Computed values

compound & theory & average volume per atom [Å^3/atom] & measured \\
\hline
B1 calcium monotelluride & DFT-PBEsol & 31.3 & volume = 31.93 Å³/atom (diffraction) \\